CaMnSi [P4/nmm, #129] (uniaxial [001] strain of -0.75%) was studied in GGA-PBE, where its calculated E_g equals 0.0 eV.
jervisite (NaO6ScSi2) was studied in GGA-PBEsol, where its calculated E_g equals 5.1 eV.
Within GGA-PBE, SnSi4C2Ge3 [Cm] (-2% uniaxial strain along [001]) is found to have a calculated E_g of 0.0 eV.
Pd2Pt [P-3m1, #164] (in the PtNi2 lattice) was studied in AM05, where its calculated E_g equals 0.0 eV.
Zn2SSe [P-4m2] (+3% biaxial strain in the (001) plane, other dimensions held) was studied in HSE06@PBE, where its calculated E_g equals 2.2 eV.
Within r²SCAN, InN4Sc3 [C2/m, #12] (C2/m ordered phase, 38% dissimilar pairs) is found to have a calculated E_g of 1.2 eV.
NbO4Y [P21/c, #14] was studied in PBE0@PBE, where its calculated E_g equals 4.7 eV. Experiment gives NbO4Y (C2/c) a band gap of 4.1 eV (powder, absorption edge and luminescence excitation).
Within HSE06+D3(BJ)-ATM, GaN8Sc4Y3 [Pmmm, #47] (uniaxial [100] strain of -1%) is found to have a calculated E_g of 1.1 eV.